Calculated properties

Task: estimate the rVV10 result for hexagonal ordered W₀.₂₅Mo₀.₇₅Te₂ (P6̄m2, No. 187).
Answer: mean atomic volume 26.6 Å3/atom

Q: What does SevenNet-0 (machine-learned potential) give for V6GeSi (Pm-3)?
A: The mean atomic volume is 13.3 Å3/atom.

Q: What does r²SCAN give for tetragonal calcium indium silicide CaIn₂Si₂ (P4mm, No. 99) ((001)-plane biaxial strain: -1%)?
A: The mean atomic volume is 27.5 Å3/atom.

Task: estimate the Stillinger-Weber (force field) result for monoclinic Cd₂Hg₂Se₃Te (Pm, No. 6).
Answer: mean atomic volume 29.3 Å3/atom

Task: estimate the optB88-vdW result for tetragonal sodium yttrium lead oxide NaYPb₂O₆ (P4/mmm, No. 123) (at 4 GPa).
Answer: mean atomic volume 14.7 Å3/atom

Q: What does MACE-MPA-0 (machine-learned potential) give for monoclinic HfZrTi₂Si₂Ge₂ (Pm, No. 6)?
A: The mean atomic volume is 16.7 Å3/atom.

Task: estimate the SevenNet-0 (machine-learned potential) result for orthorhombic TiTaNi₂Al₄ intermetallic (Pmm2, No. 25) (remark: doubtful: it relaxed to a cell whose proportions differ from the given one's by over 8%).
Answer: mean atomic volume 14.5 Å3/atom

Task: estimate the MS2 result for cubic PtCd₂ intermetallic (Fm3̄m, No. 225).
Answer: mean atomic volume 21.3 Å3/atom

Task: estimate the PBE+D3(BJ) result for trigonal Te (P3₁21, No. 152) ((0001)-plane biaxial strain: -2.4%).
Answer: mean atomic volume 30.8 Å3/atom
Experimentally, unstrained Te (P3121) has a volume of 33.94 Å³/atom (diffraction).

Q: What does PBEsol give for body-centered cubic K?
A: The mean atomic volume is 70.9 Å3/atom.
Measurements on it find a volume of 72.23 Å³/atom (78 K, diffraction).

Task: estimate the MACE-MPA-0 (machine-learned potential) result for monoclinic ordered Ga₀.₂₅Al₀.₇₅N (C2/m, No. 12).
Answer: mean atomic volume 10.3 Å3/atom

Q: What does MACE-MPA-0 (machine-learned potential) give for trigonal scandium lutetium oxide ScLuO₃ (P3̄m1, No. 164)?
A: The mean atomic volume is 11.9 Å3/atom.

Q: What does MACE-MPA-0 (machine-learned potential) give for monoclinic ZrWSn₂Se₄S₄ (C2/m, No. 12) ((100)-plane biaxial strain: -0.75%)?
A: The mean atomic volume is 25.0 Å3/atom.

Task: estimate the rev-vdW-DF2 result for hexagonal molybdenum vanadium sulfide MoVS₄ (P6̄m2, No. 187) (at 1 GPa).
Answer: mean atomic volume 17.1 Å3/atom

Task: estimate the LDA result for monoclinic Ga₂AlBN₄ (Pm, No. 6) ((001)-plane biaxial strain: -3%).
Answer: mean atomic volume 9.0 Å3/atom

Q: What does PBEsol give for orthorhombic Ru₅Pt intermetallic (Pmmn, No. 59) ((001)-plane biaxial strain: -0.75%)?
A: The mean atomic volume is 13.4 Å3/atom.

Task: estimate the SevenNet-l3i5 (machine-learned potential) result for cubic rubidium palladium fluoride Rb₂PdF₆ (Fm3̄m, No. 225) ((001)-plane biaxial strain: -3%).
Answer: mean atomic volume 18.1 Å3/atom
Experimentally, unstrained Rb2PdF6 (Fm-3m) has a volume of 17.48 Å³/atom (diffraction).

Q: What does SevenNet-0 (machine-learned potential) give for monoclinic ordered Sc₀.₅In₀.₅N (Cm, No. 8)?
A: The mean atomic volume is 15.3 Å3/atom.

Q: What does PET-OMat-S (machine-learned potential) give for hexagonal zirconium carbide ZrC (P6₃/mmc, No. 194) (relaxed from the NiAs structure type)?
A: The mean atomic volume is 13.8 Å3/atom.
When ZrC (Fm-3m) is measured, the volume is 12.98 Å³/atom (298 K, diffraction).

Task: estimate the PET-OMat-S (machine-learned potential) result for TiV2NbSi8 (Pmm2) (+2% biaxial strain in the (001) plane).
Answer: mean atomic volume 14.2 Å3/atom

Q: What does PBEsol give for Nb2AlC MAX phase (P63/mmc) (+1.6% biaxial strain in the (11-20) plane)?
A: The mean atomic volume is 14.6 Å3/atom.

Q: What does optB86b-vdW give for Cd2HgS2Se (P3m1) (+1.6% biaxial strain in the (0001) plane)?
A: The mean atomic volume is 27.4 Å3/atom.

Task: estimate the SevenNet-0 (machine-learned potential) result for Ce3Tl (Pm-3m) (+1% biaxial strain in the (001) plane).
Answer: mean atomic volume 28.4 Å3/atom

Task: estimate the LDA result for Ti2Nb2MoC5 (R-3m).
Answer: mean atomic volume 10.3 Å3/atom

Q: What does PBEsol give for orthorhombic ordered In₀.₇₅Ga₀.₂₅P (Pmmm, No. 47) (at 1.5 GPa)?
A: The mean atomic volume is 19.4 Å3/atom.

Q: What does PET-OMat-S (machine-learned potential) give for beta-CsPbI₃?
A: The mean atomic volume is 50.7 Å3/atom.
Experiment gives CsPbI3 (Pnma) a volume of 44.39 Å³/atom (293 K, diffraction).

Q: What does BLYP give for HgBiO2 (P63/mmc) (at 6 GPa)?
A: The mean atomic volume is 19.0 Å3/atom.

Q: What does MACE-MPA-0 (machine-learned potential) give for hexagonal GeMoCS (P6̄m2, No. 187)?
A: The mean atomic volume is 14.6 Å3/atom.

Task: estimate the PBEsol result for 4H-ZnSe.
Answer: mean atomic volume 22.4 Å3/atom
Measurements on ZnSe (F-43m) find a volume of 22.76 Å³/atom (diffraction).

Task: estimate the PET-OMat-S (machine-learned potential) result for tetragonal Mn₃Cu₃ZnAl₅ intermetallic (P4mm, No. 99).
Answer: mean atomic volume 13.2 Å3/atom

Task: estimate the PBEsol result for monoclinic BaSnN₂C₂S₂Cl₂ (Pm, No. 6) ((001)-plane biaxial strain: +0.8%).
Answer: mean atomic volume 21.4 Å3/atom

Q: What does LDA give for black As (at 2 GPa)?
A: The mean atomic volume is 20.1 Å3/atom.
Experimentally, As (Cmce) at ambient pressure has a volume of 22.43 Å³/atom (diffraction).